Computed values

Cl1 N1 Th1 (space group P4/nmm, #129) by HSE => calculated least direct gap 3.99 eV
Cu1 Te2 Y1 (space group P6_3mc, #186) by HSE06+D3 => calculated least direct gap 1.96 eV, density 6.28 g/cm³, energy above competing phases 41 meV/atom
Br3 In1 Mg1 (space group R-3, #148) by HSE => calculated least direct gap 3.56 eV
Ba1 Li2 Sb2 Sr1 (space group P6_3/mmc, #194) by HSE => calculated least direct gap 1.37 eV
Mg1 O2 Zn1 (space group R-3m, #166) by HSE => calculated least direct gap 4.83 eV, density 5.31 g/cm³, energy above competing phases 64 meV/atom [measured: Mg1 O2 Zn1 (alloy, P63mc): band gap 4.5 eV (film)]
K3Ta3O6(BO3)2 (space group P-62m) by HSE => calculated least direct gap 4.39 eV, calculated band gap with spin-orbit coupling 4.21 eV [measured: band gap 4.0 eV (powder, polymerisable complex gel synthesis)]
alpha-quartz SiO2 by PBE0 => calculated least direct gap 8.78 eV, density 2.54 g/cm³ [measured: density 2.65 g/cm³ (β-quartz (low-temperature, trigonal), 298 K); SiO2 (P42/mnm): optical gap 8.75 eV (single crystal, 290 K, optical absorption threshold)]
irarsite (IrAsS) (space group P2_13, #198) by HSE => calculated least direct gap 2.91 eV
Na5 O16 W4 Y1 (space group I4_1/a, #88) by HSE => calculated least direct gap 5.74 eV
Rb2 Te4 Zn3 (space group Ibam, #72) by HSE => calculated least direct gap 2.62 eV, density 4.77 g/cm³, energy above competing phases 5 meV/atom
Al4 As2 O9 (space group Pbam, #55) by HSE => calculated least direct gap 5.31 eV
Cu1 K1 S2 Zn1 (space group I-4m2, #119) by HSE => calculated least direct gap 2.59 eV
defect chalcopyrite ZnGa2S4 (space group I-4, #82) by HSE => calculated least direct gap 3.50 eV, density 3.71 g/cm³, energy above competing phases -29 meV/atom [measured: density 3.8 g/cm³ (defect chalcopyrite, structure uncertain)]
Br2 Pd1 Pt1 Se1 (space group Cm, #8) by HSE => calculated least direct gap 1.87 eV
β-NaN3 by r2SCAN+rVV10 => calculated least direct gap 4.86 eV
Cd1 Hg2 Se4 Zn1 (space group I-4, #82) by HSE => calculated least direct gap 0.83 eV